DFT results

1. HgAlSeBr [No. 156]: r2SCAN+rVV10 cell volume per atom 29 A^3/atom
2. C₂₂H₂₆Br₂N₂O₂ [No. 2]: r2SCAN+rVV10 cell volume per atom 9 A^3/atom
3. Rb2NpBr6 [P4/mnc]: r2SCAN+U cell volume per atom 37 A^3/atom
4. HfAg₄Zn₅ [No. 123]: r2SCAN cell volume per atom 16 A^3/atom
5. NH₄InI₄ [No. 88]: r2SCAN+rVV10 cell volume per atom 26 A^3/atom
6. NaCd2InO4 [I-42m]: r2SCAN cell volume per atom 16 A^3/atom
7. Hf₃FeIr₂ [No. 65]: r2SCAN cell volume per atom 17 A^3/atom
8. RbTl2CuBr5 [I4cm]: r2SCAN+U+rVV10 cell volume per atom 31 A^3/atom
9. CsUTaS₆ [No. 149]: r2SCAN+rVV10 cell volume per atom 32 A^3/atom
10. YCu₇O₁₂ [No. 204]: r2SCAN cell volume per atom 9 A^3/atom
11. Rb₂PtH₂ [No. 166]: r2SCAN+rVV10 cell volume per atom 28 A^3/atom
12. Ti8CoPd3 [P4/mmm]: r2SCAN cell volume per atom 16 A^3/atom
13. CeCuSn [No. 186]: r2SCAN cell volume per atom 24 A^3/atom; vs experiment: CeCuSn (P63/mmc): volume = 23.84 Å³/atom (diffraction)
14. Sr₂AgGa₃ [No. 25]: r2SCAN cell volume per atom 26 A^3/atom
15. C₁₄H₈Mn₂N₂O₁₀ [No. 14]: r2SCAN+rVV10 cell volume per atom 10 A^3/atom
16. Cr₆GaAl [No. 200]: r2SCAN cell volume per atom 14 A^3/atom
17. Cs₂SiCl₆ [No. 225]: r2SCAN+rVV10 cell volume per atom 28 A^3/atom
18. Hf3ZrFe4 [P4/mmm]: r2SCAN cell volume per atom 16 A^3/atom
19. KTlV₂O₆ [No. 15]: r2SCAN cell volume per atom 17 A^3/atom
20. CeEuCu₄Si₄ [No. 123]: r2SCAN cell volume per atom 16 A^3/atom
21. LiCaBiCl₆ [No. 163]: r2SCAN+rVV10 cell volume per atom 26 A^3/atom
22. Cs₃PmHo₂S₆ [No. 12]: r2SCAN+rVV10 cell volume per atom 29 A^3/atom
23. Sc2ZrB6 [P6/mmm]: r2SCAN cell volume per atom 10 A^3/atom
24. MgRhIrGe [No. 216]: r2SCAN cell volume per atom 14 A^3/atom
25. Ca₃Pt₂Si₄ [No. 12]: r2SCAN cell volume per atom 21 A^3/atom
26. Ti10Sn6Si [P-31m]: r2SCAN cell volume per atom 18 A^3/atom
27. Zr₅Ru₁₉P₁₂ [No. 189]: r2SCAN cell volume per atom 14 A^3/atom
28. CaLaAgSe₃ [No. 11]: r2SCAN+rVV10 cell volume per atom 27 A^3/atom
29. Ti₆Nb₅Pt [No. 71]: r2SCAN cell volume per atom 17 A^3/atom
30. Ac2CoPuO8 [P-1]: r2SCAN+U cell volume per atom 15 A^3/atom
31. Mg₄Ag₄Zn₃ [No. 139]: r2SCAN cell volume per atom 17 A^3/atom
32. AcCuSeS [No. 14]: r2SCAN cell volume per atom 23 A^3/atom